First-principles data

NiAs-type IrSn (space group P63/mmc) by SOGGA (remark: doubtful: it includes the strain energy of another functional's geometry) => formation enthalpy -0.23 eV atom⁻¹
TaSbRh6 (space group P4/mmm), 1 + 1 superlattice by PBEsol => density of electronic states g(E) within roughly 0.4 eV on either side of the Fermi level 0.673 states/eV per atom, modulus of rigidity (Hill average) 134.4 GPa, modulus of elasticity (Hill average) 343.4 GPa, Poisson's ratio from the Hill-averaged bulk and shear moduli 0.278, polycrystalline P-wave velocity 5.772 km/s, transverse sound velocity vt of the polycrystalline aggregate 3.201 km/s
CaMgZn2O2S2 (space group P3m1), 1 + 1 superlattice by SevenNet-0 (machine-learned potential) => Debye temperature ΘD from the average sound velocity 398.7 K
anatase-type SnO2 by MACE-MPA-0 (machine-learned potential) => atomic volume 14.1 Å³ per atom [experiment: SnO2 (P42/mnm): volume 11.97 Å³/atom (diffraction)]
In2GaAlSb2As2 (space group Cm), 2 + 2 superlattice by PET-OMAD-S (machine-learned potential) => formation enthalpy -0.17 eV atom⁻¹
GdErB3C2 (space group Pmmm), 2 + 2 superlattice by PBEsol => mean separation ⟨d⟩ between erbium and its 10 closest neighbors 2.628 Å
Ba8PbGeP2 (space group P4/mmm), 1 + 1 superlattice by PBEsol => formation enthalpy -0.67 eV atom⁻¹
NbN (niobium nitride) (space group P-62m) by r²SCAN => formation enthalpy -1.39 eV atom⁻¹ [experiment: NbN (phase not stated): formation enthalpy -59 kcal/mol (298 K)]
powellite (CaMoO4) by SG4 => CBM effective mass 2.61 m_e
Mg-Fe-Pd compound MgFePd2 (space group Pmmm) by PET-OMat-S (machine-learned potential) (remark: not the ground state) => atomic volume 15.1 Å³ per atom
InBiTeSe (space group R-3m), 2 + 2 superlattice by PBEsol => bulk modulus 41 GPa
Sc-Ti-Cu-Al compound ScTiCuAl3 (space group P3m1), 1 + 1 superlattice by PBEsol => atomic volume 16.2 Å³ per atom
Zr2V2GeSi (space group P4mm) by r²SCAN => crystallographic density Dx 6.425 g cm⁻³, mean NN distance 2.620 Å, a 3.697 Å, lattice parameter c 7.283 Å, mean separation ⟨d⟩ between zirconium and its 5 closest neighbors 2.770 Å
ScNbN2 (scandium niobium nitride) (space group R3m) by HSE06 => theoretical energy band gap 0.55 eV
Fe3Ni3C2 (iron nickel carbide) (space group P321), 1 + 1 superlattice by PBEsol => density of electronic states g(E) within roughly 0.4 eV on either side of the Fermi level 0.965 states/eV per atom, spin polarization ratio near the Fermi energy -35.96 %, highest spin magnetic moment among all atomic sites 1.774 Bohr magnetons
CrB-type YGe by LDA => density of electronic states g(E) within roughly 0.4 eV on either side of the Fermi level 0.525 states/eV per atom
HfZrTi2Ge2 (hafnium zirconium titanium germanide) (space group P21/m), 2 + 2 superlattice by WC (remark: doubtful: it includes the strain energy of another functional's geometry) => formation enthalpy -0.77 eV atom⁻¹
Sr-Zn-Bi compound SrZn2Bi2 (space group I4/mmm) by BLYP => density of electronic states g(E) within roughly 0.4 eV on either side of the Fermi level 0.302 states/eV per atom
LaRhPdBiAs (space group P4/nmm) by r²SCAN => crystallographic density Dx 9.704 g cm⁻³, mean NN distance 2.732 Å, a 4.585 Å, lattice parameter c 10.29 Å, mean separation ⟨d⟩ between bismuth and its 5 closest neighbors 2.738 Å
chalcopyrite CuAlS2 (space group I-42d) by r²SCAN => E_onset (α = 10 μm⁻¹) 3.412 eV, reflectance R at λ = 589 nm 20.75 %, n(589 nm) 2.673, optical extinction coefficient at a wavelength of 589 nm 0.000, n(193 nm) 2.725, optical extinction coefficient at a wavelength of 193 nm 1.016 [experiment: refractive index 2.4 (chalcopyrite)]
Mn-Pt-Ni compound Mn2PtNi3 (space group P4/mmm) by PET-OMat-S (machine-learned potential) => C11 176.6 GPa, C12 218.1 GPa, C13 176.1 GPa, C33 203.9 GPa, C44 100.4 GPa, ω_max(Γ) of the simulation cell 244.1 1/cm
TiNb2 (space group Cmcm) by optB86b-vdW => density of electronic states g(E) within roughly 0.4 eV on either side of the Fermi level 1.495 states/eV per atom
MoRuSi (molybdenum ruthenium silicide) (space group Pnma) by HISS => theoretical energy band gap 0.00 eV
BaNiRuGe2 (space group I-4m2) by AM05 => density of electronic states g(E) within roughly 0.4 eV on either side of the Fermi level 0.408 states/eV per atom
Cu4Ge2Se3S3 (space group Pmm2), 2 + 2 superlattice by r²SCAN => formation enthalpy -0.35 eV atom⁻¹
MgYAu2Zn2 (space group P-3m1) by LAK (remark: doubtful: it includes the strain energy of another functional's geometry) => formation enthalpy -0.54 eV atom⁻¹
ZrTiGe (zirconium titanium germanide) (space group P4/nmm) by rSCAN => density of electronic states g(E) within roughly 0.4 eV on either side of the Fermi level 0.784 states/eV per atom
CsRbMg2Sb2 (space group P4mm) by HSEsol => theoretical energy band gap 1.46 eV
VSe2H, two-dimensional (2D) nanosheet, two layers, parallel, Se over Se by rVV10 => electron affinity (EA) 4.57 eV
CaIrPtSiGe (space group P21/m), 2 + 2 superlattice by r²SCAN => formation enthalpy -0.91 eV atom⁻¹
Li2Au2SeS (space group Amm2), 1 + 1 superlattice by TM (remark: doubtful: it includes the strain energy of another functional's geometry) => formation enthalpy -0.54 eV atom⁻¹
SiGeO4 (space group I-4), 3 + 3 superlattice by MS0 => mh* (harmonic average over directions) 4.693 m_e